Task: estimate the BEEF-vdW result for KCl (potassium chloride).
Answer: bulk modulus 17 GPa
As measured, it has a bulk modulus of 17 GPa (sylvite, 298 K).

Task: estimate the r2SCAN meta-GGA result for alpha-WB (I41/amd).
Answer: bulk modulus 362 GPa
When WB (I41/amd) is measured, the bulk modulus is 381 GPa (powder, radial X-ray diffraction in a diamond anvil cell to 36 GPa).

Q: What does r2SCAN0 give for C40 vanadium disilicide (P6<sub>4</sub>22, No. 181)?
A: The spin moment of V is 0.32 μB.

Task: estimate the rVV10 result for NaH3Se2O6 (P21/c).
Answer: lattice constant a 5.756 Å, lattice constant b 4.807 Å, lattice constant c 11.669 Å and cell angle β 118.86 degrees

Q: What does revPBE+D3 give for tetragonal trinickel phosphide?
A: The lattice constant a is 8.794 Å and the lattice constant c is 4.307 Å.
When it is measured, a = 8.95, c = 4.386 Å (powder, X-ray diffraction).

Q: What does RPBE give for tetragonal Pb<sub>2</sub>MnO<sub>4</sub> (P-42<sub>1</sub>c, No. 114) (remark: in its own antiferromagnetic order)?
A: The magnetic moment is 0.00 μB per atom.

Task: estimate the vdW-DF2 result for orthorhombic BaMnF<sub>4</sub> (barium manganese fluoride) (Cmc2<sub>1</sub>, No. 36).
Answer: lattice constant a 4.331 Å, lattice constant b 15.387 Å and lattice constant c 6.109 Å
In the lab, BaMnF4 (Cmc21) shows a = 4.237, b = 15.17, c = 6.021 Å (296 K, diffraction, on the paper's own axes).

Task: estimate the RPBE result for monoclinic ErCl<sub>3</sub> (erbium chloride) (C2/m, No. 12).
Answer: lattice constant a 7.024 Å, lattice constant b 12.161 Å, lattice constant c 7.654 Å and cell angle β 107.58 degrees

Q: What does HSE06, corrected for spin-orbit coupling give for delta-AuSn?
A: The formation energy is -0.14 eV per atom.
When it is measured, the formation enthalpy is -30.1 kJ/mol (NiAs type, 298 K).

Q: What does BEEF-vdW give for rock salt sodium fluoride?
A: The volume is 13.2 Å³ per atom.
Measurements on it find a volume of 12.49 Å³/atom (341 K, diffraction).

Q: What does r2SCANh give for beta-cadmium tellurite (structure from r2SCAN relaxation)?
A: The calculated least direct gap is 3.85 eV.

Task: estimate the BLYP result for Nd10OSe14 (I41/acd).
Answer: lattice constant a 16.083 Å and lattice constant c 21.292 Å
When it is measured, a = 15.598, c = 20.629 Å (293 K, diffraction).

Q: What does DFT-LDA give for monoclinic Rb<sub>2</sub>CO<sub>3</sub> (rubidium carbonate) (P2<sub>1</sub>/c, No. 14)?
A: The lattice constant a is 5.733 Å, the lattice constant b is 9.905 Å, the lattice constant c is 6.983 Å and the cell angle β is 99.65 degrees.

Task: estimate the B3LYP result for Ba2TiGe2O8 (Cmm2).
Answer: formation energy -2.69 eV per atom

Task: estimate the r2SCAN0 result for jacobsite (manganese ferrite).
Answer: formation energy -2.13 eV per atom
In the lab, MnFe2O4 (Fd-3m) shows a formation enthalpy of -292.8 kcal/mol (spinel, 298 K, galvanic cell EMF).

Task: estimate the HSE06+D3 result for orthorhombic BaLa<sub>2</sub>In<sub>2</sub>Se<sub>7</sub> (Pbam, No. 55).
Answer: calculated least direct gap 1.49 eV